Simulation summary

When Na2CrO4 (sodium chromate(VI)) in Cmcm is calculated with DFT-LDA (remark: doubtful), the mean electron mass is 3.66 m_e.
When Zn2SnO4 (dizinc stannate) in Pbam (biaxially strained by +0.5% in the (001) plane) is calculated with DFT (r2SCAN), the calculated band gap is 1.91 eV.
We ran PET-OMAD-S (machine-learned potential) on KSrBr3 in P4/mbm (lattice parameters set to KSrCl3 values) and found that its bulk modulus is 39 GPa.
When GaS in R3m (+3.6% uniaxial strain along [0001]) is calculated with r2SCAN+D3(BJ), the hole mass (harmonic mean over directions) is 0.519 m_e.
When AuCu3O2 in R-3m is calculated with DFT (PBEsol) (remark: doubtful), the calculated band gap is 0.41 eV.
We ran DFT (PBE) on Ir2CoNi5Si8 in Pm (+2% axial strain in the [010] direction) and found that its volume is 12.9 Å³/atom.
We ran HSE06@PBE on Na3SbSe3 in P213 and found that its calculated band gap is 2.67 eV.
In the lab, PbF2 (Fm-3m) shows a volume of 17.38 Å³/atom (diffraction). We ran DFT-LDA on cubic lead difluoride and found that its volume is 16.4 Å³/atom.
When PtNi3Ge4 in Pm (+4.5% biaxial strain in the (001) plane, other dimensions held) is calculated with DFT (PBE), the density of states at the Fermi level is 0.366 states/eV per atom, the energy relative to the unstrained cell is 50.89 meV/atom and the mean in-plane stress, positive in tension is 11.26 GPa.
We ran GFN1-xTB (tight binding) on Ti4C3N in Pm-3m and found that its shear modulus (Hill average) is 136.3 GPa, its Young's modulus (Hill average) is 349.1 GPa, its elastic constant C11 is 449.6 GPa, its elastic constant C12 is 172.9 GPa, its elastic constant C44 is 135.0 GPa and its Poisson's ratio (Hill average) is 0.281.
We ran DFT (PBEsol) on Ti3VO8 in Cmmm (+2.4% biaxial strain in the (001) plane, other dimensions held) and found that its largest spin moment on one atom is 0.831 μB and its mean in-plane stress, positive in tension is 9.940 GPa.
We ran DFT (PBE) on CoGa2O4 (cobalt gallate) in Fd-3m (-1% axial strain in the [110] direction) and found that its net moment is 0.00 μB/atom.